{"formula": "B3-type AlN with Gd at 8.33% cation-site occupancy", "case": "zero external stress, random alloy modelled by one Al44Gd4N48 SQS", "xc": "r2SCAN+rVV10", "remark": "not checked against measurements", "a [Å]": 4.443}
{"formula": "L12 NbRu3", "sg": "Pm-3m", "xc": "PBEsol", "lattice constant a [Å]": 3.8516}
{"formula": "O-doped zinc-blende Al0.67Sc0.33N with 6.25% anion substitution and compensating cation vacancies on 2.08% of cation sites", "case": "zero external stress, random alloy modelled by one Al31Sc16N45O3 SQS", "xc": "LDA", "remark": "not checked against measurements", "a [Å]": 4.493}
{"formula": "wurtzite AlN with Sr on 4.17% of the cation sites and Sn on 4.17% of the cation sites", "case": "stress-free, one quasi-random Al44Sr2Sn2N48 cell", "xc": "LDA", "remark": "not checked against measurements", "a [Å]": 3.137, "cell parameter c [Å]": 5.014}
{"formula": "Pca2₁ ZrO2 with 25% Ce on the cation sites", "case": "zero external stress, random alloy modelled by one Zr24Ce8O64 SQS", "xc": "r2SCAN", "remark": "the polar phase is strongly distorted", "a [Å]": 5.348, "b-axis lattice constant [Å]": 5.184, "cell parameter c [Å]": 5.207}
{"formula": "wurtzite-type GaN with lithium substituted on 12.5% and zirconium on 25% of the cation sites", "case": "zero external stress, random alloy modelled by one Ga30Zr12Li6N48 SQS", "xc": "r2SCAN", "remark": "not checked against measurements", "a [Å]": 3.335, "cell parameter c [Å]": 5.139}
{"formula": "wurtzite AlN with Mg on 12.5% of the cation sites and Ge on 12.5% of the cation sites", "case": "stress-free, one quasi-random Al36Mg6Ge6N48 cell", "xc": "HSE06", "remark": "not checked against measurements", "a [Å]": 3.138, "cell parameter c [Å]": 5.022}
{"formula": "L21 AlCu2Hf", "xc": "RPBE", "lattice constant a [Å]": 6.2708, "measured": "a = 6.172 Å"}
{"formula": "wurtzite BeO with Mg on 25% of the cation sites", "case": "stress-free, one quasi-random Be36Mg12O48 cell", "xc": "HSE06", "remark": "not checked against measurements", "a [Å]": 2.843, "cell parameter c [Å]": 4.504}
{"formula": "vacancy-compensated Hf-doped rocksalt Al0.75Sc0.25N (Hf on 18.8% and vacancies on 6.25% of all cation sites)", "case": "zero external stress, random alloy modelled by one Al24Sc12Hf9N48 SQS", "xc": "r2SCAN+rVV10", "remark": "not checked against measurements", "a [Å]": 4.293}
{"formula": "rock-salt SY", "xc": "r2SCAN", "lattice constant a [Å]": 5.526, "measured": "a = 5.466 Å"}
{"formula": "rock salt-type ZnO:Mg (25% of cations)", "case": "zero external stress, random alloy modelled by one Zn36Mg12O48 SQS", "xc": "r2SCAN+rVV10", "remark": "not checked against measurements", "a [Å]": 4.240}